Computed values

HSEsol predicts that EuGe2-type barium disilicide has a minimum optical phonon frequency ω_min at the Γ point (imaginary modes negative) of 145.8 cm⁻¹.
DFT-LDA gives PbGe2Si2 [Imm2] (on the lattice of SnGe2Si2) a DOS near EF (about ±0.2 eV) of 0.079 states/eV per atom.
r2SCAN+rVV10 gives Y3Si2 [No. 166] a heat of formation of -0.45 eV atom⁻¹.
PET-MAD-S 1.6 (machine-learned potential) predicts that HfRuN [No. 129] has a K0 of 266 GPa.
AM05 gives SrAuP [No. 187] an atomic volume of 22.7 Å3/atom.
GGA-PBEsol predicts that B2 MgSc [No. 221] has a DOS near EF (about ±0.4 eV) of 1.118 states/eV per atom, a VRH shear modulus G of 30.08 GPa, a Young's modulus E in the Hill approximation of 75.63 GPa, an elastic stiffness coefficient c11 of 67.10 GPa, an elastic stiffness coefficient c12 of 44.35 GPa and an elastic stiffness coefficient c44 of 56.31 GPa.
HSE06 hybrid DFT gives ReInAl2 [No. 139] (constrained to the MnInAl2 lattice) a DOS near EF (about ±0.2 eV) of 0.403 states/eV per atom and an average band velocity magnitude at EF of 4.228 10⁵ m/s.
RPA@r2SCAN predicts that V2AlC [R-3m] has a heat of formation of -0.45 eV atom⁻¹. In experiments on V2AlC (P63/mmc), the formation enthalpy is -188.3 kJ/mol (298 K, from measured equilibrium temperature).
HSE06 hybrid DFT predicts that MgCuInSn [P3m1] has a calculated energy gap of 0.00 eV.
HSE06 hybrid DFT predicts that WPt2Cu [No. 65] has a calculated energy gap of 0.00 eV.
PET-OMat-S (machine-learned potential) gives MgSiO3 [R3c] a VRH shear modulus G of 135.5 GPa, a Young's modulus E in the Hill approximation of 335.7 GPa, an elastic stiffness coefficient c11 of 442.9 GPa, an elastic stiffness coefficient c12 of 146.9 GPa, an elastic stiffness coefficient c13 of 105.5 GPa and an elastic stiffness coefficient c33 of 347.8 GPa. In the lab, MgSiO3 (Pnma) shows a shear modulus of 172.9 GPa (polycrystal, Brillouin scattering). In the lab, MgSiO3 (phase not stated) shows a Young's modulus of 90 GPa (ceramic).
M06-SX gives Cd2Zn3Se2Te3 [No. 160] a calculated minimum direct band gap of 1.167 eV.